Simulation summary

Calculations on Cu2PbS2Te (Imm2) (at 0.5 GPa) with DFT (PBEsol) yield a lattice parameter a of 3.890 Å, a cell parameter along the b axis of 13.42 Å, a unit-cell edge length c of 5.211 Å, a ρ of 6.420 g cm⁻³, a mean distance to the closest neighbouring atom of 2.373 Å and a minimum distance from Cu to its nearest neighbors of 2.195 Å.
With DFT (r2SCAN), we obtain for tungsten titanium iridium oxide (WTiIr2O8) (Cmm2) (-1% (100) biaxial strain) a lattice parameter a of 6.663 Å, a cell parameter along the b axis of 6.653 Å, a unit-cell edge length c of 5.856 Å, a ρ of 9.518 g cm⁻³, a mean distance to the closest neighbouring atom of 1.922 Å and a minimum distance from O to its nearest neighbors of 1.866 Å.
Calculations on B6NP4As (P3m1) (P = 2.5 GPa) with hybrid DFT (HSE06) yield a lattice parameter a of 3.114 Å, a unit-cell edge length c of 15.45 Å, a ρ of 3.554 g cm⁻³, a mean distance to the closest neighbouring atom of 1.865 Å, a minimum distance from N to its nearest neighbors of 1.593 Å and a longest center-to-vertex distance in the N coordination polyhedron of 1.593 Å.
With rev-vdW-DF2, we obtain for Ga4TeSe3 (P6_3mc) (+1.5% axial strain in the [1-100] direction) a lattice parameter a of 3.916 Å, a unit-cell edge length c of 32.27 Å, a ρ of 5.030 g cm⁻³, a mean distance to the closest neighbouring atom of 2.496 Å, a minimum distance from Te to its nearest neighbors of 2.633 Å and a longest center-to-vertex distance in the Te coordination polyhedron of 2.638 Å.
Measurements on MnSn2 (I4/mcm) find a = 6.659 Å (CuAl2 (C16) type, X-ray diffraction). Calculations on the Mn-Sn compound MnSn2 (I4/mcm) with DFT (PBEsol) yield a lattice parameter a of 6.496 Å, a unit-cell edge length c of 5.320 Å, a ρ of 8.650 g cm⁻³ and a mean distance to the closest neighbouring atom of 2.732 Å.
Calculations on the Ba-Pt-Pd compound Ba4PtPd (C2/m) with DFT (r2SCAN) yield a lattice parameter a of 17.16 Å, a cell parameter along the b axis of 4.588 Å, a unit-cell edge length c of 7.962 Å, a ρ of 5.078 g cm⁻³, a mean distance to the closest neighbouring atom of 3.136 Å and a conventional unit-cell parameter β of 117.4 °.
When Pt5Al3 (Pbam) is measured, the density is 15.342 g/cm³ (X-ray). Calculations on Pt5Al3 (Cmmm) with DFT (r2SCAN) yield a lattice parameter a of 7.400 Å, a cell parameter along the b axis of 7.953 Å, a unit-cell edge length c of 3.956 Å, a ρ of 15.07 g cm⁻³ and a mean distance to the closest neighbouring atom of 2.603 Å.
With DFT (r2SCAN), we obtain for lead titanium bismuth selenide (Pb2TiBiSe6) (R-3) (-1% (0001) biaxial strain) a lattice parameter a of 7.251 Å, a unit-cell edge length c of 18.67 Å, a ρ of 6.710 g cm⁻³, a mean distance to the closest neighbouring atom of 2.685 Å, a minimum distance from Ti to its nearest neighbors of 2.562 Å and a longest center-to-vertex distance in the Ti coordination polyhedron of 2.562 Å.
Experiment gives TiN (face-centred cubic, Fm-3m) at ambient pressure a density of 5.4 g/cm³ (298 K). Calculations on titanium nitride (TiN) (P6_3/mmc) (P = 1.5 GPa) with DFT (r2SCAN) yield a lattice parameter a of 2.968 Å, a unit-cell edge length c of 5.143 Å, a ρ of 5.237 g cm⁻³, a mean distance to the closest neighbouring atom of 2.142 Å and an average distance from the Ti site to its 6 nearest neighbors of 2.142 Å.
Calculations on LaGaAsBi (C222_1) (P = 1.5 GPa) with DFT (r2SCAN) yield a lattice parameter a of 4.277 Å, a cell parameter along the b axis of 22.73 Å, a unit-cell edge length c of 4.301 Å, a ρ of 7.825 g cm⁻³, a mean distance to the closest neighbouring atom of 2.858 Å and a minimum distance from La to its nearest neighbors of 3.199 Å.
In experiments on unstrained La2Zr2O7 (Fd-3m), a = 10.808 Å (diffraction). In experiments on unstrained La2Zr2O7 (pyrochlore, Fd-3m), the density is 6.07 g/cm³ (single crystal, X-ray density, X-ray diffraction). Calculations on La2Zr2O7 (Fd-3m) (+2.4% biaxial strain in the (111) plane) with hybrid DFT (HSE06) yield a lattice parameter a of 10.90 Å, a ρ of 5.881 g cm⁻³, a mean distance to the closest neighbouring atom of 2.169 Å, a minimum distance from La to its nearest neighbors of 2.324 Å, a longest center-to-vertex distance in the La coordination polyhedron of 2.709 Å and a strain component in the direction normal to (111) of -1.679 %.
With DFT (r2SCAN), we obtain for Nb3VC3 (R3m) a lattice parameter a of 3.102 Å, a unit-cell edge length c of 29.89 Å, a ρ of 7.312 g cm⁻³ and a mean distance to the closest neighbouring atom of 2.154 Å.